high-pressure clinoenstatite (MgSiO3) (space group C2/c)
functional: DFT-r2SCAN
density ρ: 3.30 g/cc
E_compound − E_competing phases: 9 meV/atom
E_coh: 6.04 eV atom⁻¹
observed: MgSiO3 (phase not stated): density = 3.19 g/cm³ (monoclinic)

LuCu2ScS4 (space group Pmc21)
functional: DFT-r2SCAN
density ρ: 5.26 g/cc
E_compound − E_competing phases: 6 meV/atom
E_coh: 5.02 eV atom⁻¹

WO3 (space group Pnma, no. 62)
functional: r2SCAN+rVV10
calculated energy gap: 1.69 eV
observed: WO3 (phase not stated): band gap = 2.8 eV (orthorhombic)

Cs2NaLuCl6 (space group P-3m1, no. 164)
functional: r2SCAN+rVV10
atomic volume: 30.1 Å³/atom

Ta4NiP (space group I422, no. 97)
functional: DFT-r2SCAN
density ρ: 14.62 g/cc
E_coh: 7.27 eV atom⁻¹
density of states at the Fermi level: 0.503 per eV per atom

MnPtGa (space group Ima2, no. 46)
functional: DFT-r2SCAN
maximum local magnetic moment: 4.02 μB
saturation magnetic polarisation J_s: 1.02 T
Fermi-level spin polarization magnitude: 32 %
energy advantage of parallel spin alignment over the best alternative arrangement: 18 meV per magnetic atom
observed: MnPtGa (Ni2In type, P63/mmc): saturation moment per atom = 0.8767 μB (powder, 4 K, VSM magnetometry)

Li2MgF4 (space group C2/m, no. 12)
functional: r2SCAN+U
atomic volume: 9.8 Å³/atom

VReBr2Cl4 (space group C2/m, no. 12)
functional: r2SCAN+U
maximum local magnetic moment: 2.27 μB
saturation magnetic polarisation J_s: 0.00 T
energy advantage of parallel spin alignment over the best alternative arrangement: -165 meV per magnetic atom

LiCuRuF6 (space group C2, no. 5)
functional: r2SCAN+rVV10
density ρ: 4.86 g/cc
E_compound − E_competing phases: 27 meV/atom
E_coh: 4.14 eV atom⁻¹

Sr2MnMoO6 (space group Fm-3m, no. 225)
functional: DFT-PBEsol
atomic volume: 11.4 Å³/atom
observed: Sr2MnMoO6 (P21/c): volume = 12.81 Å³/atom (diffraction)

La2HgO2Cl4 (space group P-4m2)
functional: DFT-r2SCAN
atomic volume: 23.0 Å³/atom

Ti2TaVC4 (space group I4/mmm)
functional: DFT-r2SCAN
K_0: 295 GPa